Calculated properties

Q: What does LDA give for dipotassium disulfide [P63/mmc] (started as NiAs type) (remark: doubtful: it includes the strain energy of another functional's geometry)?
A: The E_f is -0.47 eV per atom.
Measurements on K2S2 (P-62m) find a formation enthalpy of -432 kJ/mol (powder, 298.15 K, National Bureau of Standards selected value from evaluated thermochemical measurements).